Simulation summary

- monoclinic Pb$_2$SiN$_2$Cl$_2$ (C2/m), at 2 GPa: HSE06@PBE calculated energy gap 3.07 eV
- orthorhombic HfTi$_2$VSi$_4$ (Pmm2): r2SCAN meta-GGA lattice parameter along the a axis 3.568 angstrom, unit-cell parameter b 7.410 angstrom, c-axis length 4.590 angstrom, density 5.987 g/cm^3, nearest-neighbor distance averaged over all atoms 2.558 angstrom
- 4H-zinc(II) sulfide (P6$_3$mc), (0001) biaxial strain, ε = -1.6%: HSE06@PBE calculated energy gap 3.22 eV; vs expt.: unstrained ZnS (4H, P63mc): band gap = 3.85 eV
- tetragonal Rb$_4$K$_2$Ni$_2$O$_5$ (P4$_2$/mnm): PBE+U lattice parameter along the a axis 6.799 angstrom, c-axis length 12.30 angstrom
- monoclinic ordered In$_{0.5}$Al$_{1.5}$O$_3$ (Cm): MACE-MPA-0 (machine-learned potential) V/N 10.7 Å³/atom
- cubic K$_3$SbO$_3$ (I$\bar{4}$3m): GGA-PBEsol V/N 21.2 Å³/atom; vs expt.: K3SbO3 (P213): volume = 20.81 Å³/atom (293 K, diffraction)
- monoclinic silicon(IV) selenide (C2): PBE+D3 calculated energy gap 1.23 eV; vs expt.: SiSe2 (phase not stated): band gap = 2.4 eV
- tetragonal CaCu$_2$O$_4$ (I4$_1$/a), (001) biaxial strain, ε = -4.5%: r2SCAN meta-GGA calculated lowest direct bandgap 1.060 eV